formula & symmetry & system & functional & remark & result & observed \\
\hline
monoclinic WMoC$_{2}$O$_{2}$ & Cm, #8 & - & LDA & doubtful: it includes the strain energy of another functional's geometry & heat of formation -0.42 eV per atom & - \\
rhombohedral ZnIn$_{2}$P$_{2}$I$_{2}$ & R3m, #160 & - & rVV10 & - & average volume per atom 31.0 A^3/atom & - \\
monoclinic CaMn$_{2}$Al$_{2}$O$_{7}$ & C2/c, #15 & - & PBE+U & - & total magnetic moment per atom 0.67 μB/atom & - \\
anatase hafnia & - & +1% biaxial strain in (001), no Poisson relaxation & vdW-DF & - & minimum optical phonon frequency ω$_{min}$ at the Γ point (imaginary modes negative) 106.4 cm^-1 & - \\
trigonal BiGaSe$_{2}$Te & P3m1, #156 & - & rev-vdW-DF2 & - & average volume per atom 27.1 A^3/atom & - \\
monoclinic ordered W$_{0.75}$Mo$_{0.25}$ & P2/m, #10 & - & SCAN & - & DOS within ~0.4 eV of E$_{F}$ 0.477 states/eV per atom & - \\
orthorhombic gallium niobate & Cmmm, #65 & biaxial ε$_{∥}$ = +1.5%, (001) plane & GGA-PBE & - & computed minimum direct band gap 1.562 eV & - \\
ZrSiO4 & Cmmm & - & rigid-ion Morse (force field) & - & minimum optical phonon frequency ω$_{min}$ at the Γ point (imaginary modes negative) -265.5 cm^-1 & - \\
sulvanite-type Cu$_{3}$NbTe$_{4}$ & - & - & GGA-PBEsol & - & heat of formation -0.25 eV per atom & - \\
cubic Sr$_{2}$HgMoO$_{6}$ & Fm$\bar{3}$m, #225 & under an applied pressure of 7.5 GPa & GGA-PBE & - & average volume per atom 14.1 A^3/atom & - \\
monoclinic IrPtGeSi & Pm, #6 & - & GGA-PBE & - & average volume per atom 15.6 A^3/atom & - \\
rhombohedral LaAlO3 & R-3c & +1% biaxial strain in the (0001) plane & r²SCAN & - & average volume per atom 11.0 A^3/atom & unstrained LaAlO3 (R-3c): volume 10.85 Å³/atom (diffraction) \\
rhombohedral ordered Mg$_{0.5}$Zn$_{0.5}$O & R3m, #160 & under an applied pressure of 12 GPa & HSE06@PBE & - & computed electronic band gap 3.63 eV & Mg0.5Zn0.5O (alloy, P63mc): band gap 4.5 eV (film) \\
hexagonal GdCo$_{3}$B$_{2}$ & P6/mmm, #191 & +3% [0001] uniaxial strain & GGA-PBEsol & - & average volume per atom 10.7 A^3/atom & unstrained GdCo3B2 (P6/mmm): volume 11.29 Å³/atom (diffraction) \\
fluorite magnesium fluoride & Fm$\bar{3}$m, #225 & - & LDA & - & static k value 8.7 & MgF2 (P42/mnm): static permittivity 5.1 \\
cubic MnRhNiSn & F$\bar{4}$3m, #216 & biaxial ε$_{∥}$ = +3%, (111) plane & GGA-PBE & - & DOS within ~0.2 eV of E$_{F}$ 0.760 states/eV per atom; avg. Fermi velocity v$_{F}$ 4.041 10⁵ m/s; spin polarization around the Fermi energy -31.92 %; largest local spin magnetic moment μ$_{spin}$ 3.669 Bohr magnetons & - \\